First-principles data

| formula | symmetry | system | functional | volume per atom [Å³ per atom] | measured |
|---|---|---|---|---|---|
| ZrPdAl | Imma | - | EAM (force field) | 18 | - |
| Zr5Zn | P-62m | - | HSE | 22 | - |
| Pd3TeS5 | Cm | - | HSE06+D3(BJ) | 18 | - |
| TaSi2C3 | P3m1 | uniaxial [0001] strain of +2% | MACE-MPA-0 (machine-learned potential) | 12 | - |
| Pb5SSe4 | I4/mmm | - | GGA-PBEsol | 28 | - |
| Cd6ZrO8 | Fm-3m | - | r²SCAN+D3(BJ) | 14 | - |
| Hg3ZnS3Te | R3m | - | DFT-LDA | 25 | - |
| Cd2Zn3Te5 | I-4m2 | - | MACE-MPA-0 (machine-learned potential) | 32 | - |
| CdIn2HfO6 | R3 | - | r²SCAN | 13 | - |
| HfO | P-62m | - | r²SCAN | 12 | - |
| TiNbSnC | P-6m2 | - | HSE | 15 | - |
| Zn2Cu | P4/nmm | - | HSE | 14 | - |
| CoPS | Pmn21 | -2% uniaxial strain along [100] | PET-OMat-S (machine-learned potential) | 13 | - |
| AlN | - | uniaxial [0001] strain of -1% | revTPSS | 10 | unstrained AlN (P63mc): volume = 10.43 Å³/atom (diffraction) |
| chalcopyrite ZnSnN2 | I-42d | - | PET-MAD-S 1.6 (machine-learned potential) | 13 | - |
| A15 Ti3Pt | - | - | r²SCAN | 16 | volume = 15.91 Å³/atom (diffraction) |
| arsenopyrite (FeAsS) | - | under 1.5 GPa pressure | PET-OMAD-S (machine-learned potential) | 14 | FeAsS (P21/c) at ambient pressure: volume = 14.62 Å³/atom (diffraction) |
| HfIrCu2 | P4/mmm | - | GGA-PBEsol | 14 | - |
| PtRu3 | Pm-3m | - | GGA-PBEsol | 14 | - |
| Co4Hf3Ga | Im-3m | - | GGA-PBEsol | 14 | - |
| CsMnSe2 | I-4m2 | - | HSE | 31 | - |
| CsBaSbBr6 | P312 | - | PET-OMAD-S (machine-learned potential) | 45 | - |
| Cs3NaMoWO8 | P3m1 | +0.5% equibiaxial strain in (0001) | PET-MAD-S 1.6 (machine-learned potential) | 21 | - |
| YAu4CuGa2 | P4/mmm | - | r²SCAN+SOC | 18 | - |
| Sc2O2S | Immm | - | MACE-MPA-0 (machine-learned potential) | 16 | Sc2O2S (P63/mmc): volume = 13.43 Å³/atom (diffraction) |
| BaPdH2 | R-3m | - | PET-OMat-S (machine-learned potential) | 21 | - |
| Ba6S5Te | C2/m | - | r²SCAN+rVV10 | 34 | - |
| W | Pm-3n | -0.75% equibiaxial strain in (001) | GGA-PBEsol | 16 | unstrained W (Pm-3n): volume = 16.42 Å³/atom (diffraction) |
| Zn4S3Te | R3m | -1.5% uniaxial strain along [0001] | Stillinger-Weber (force field) | 22 | - |
| InGaAs2 | R-3m | - | r²SCAN | 26 | - |
| Pt7Ni2 | P-31m | under 2.5 GPa pressure | BEEF-vdW | 15 | - |
| GaP | - | - | DFT-LDA | 20 | volume = 20.24 Å³/atom (diffraction) |